Formula, Symmetry, System, experiment, Theory, Result
Ca₃CTe, Pm3̄m, -, -, B3LYP, computed E_g 0.46 eV
ordered PbS₀.₅Se₀.₅, R3̄m, -, "PbS0.5Se0.5 (alloy, Fm-3m): band gap = 0.33 eV (300 K)", PBE, computed E_g 0.46 eV
CdAs2SnS6, -, "sheet, on the lattice of CdP2SnS6", -, PBEsol, E_vac − E_CBM 4.63 eV
M'-yttrium tantalate, P2/c, -, "optical gap = 5.1 eV (at an unstated temperature, from absorption and luminescence, on a powder)", PBE0@PBE, computed E_g 6.65 eV